DFT results

Al2CLi2O2 (space group R-3m)
functional: r2SCAN meta-GGA
volume: 9.9 Å³ per atom

Au (gold)
functional: r2SCAN meta-GGA
volume: 17.5 Å³ per atom
measured: volume 16.96 Å³/atom (diffraction)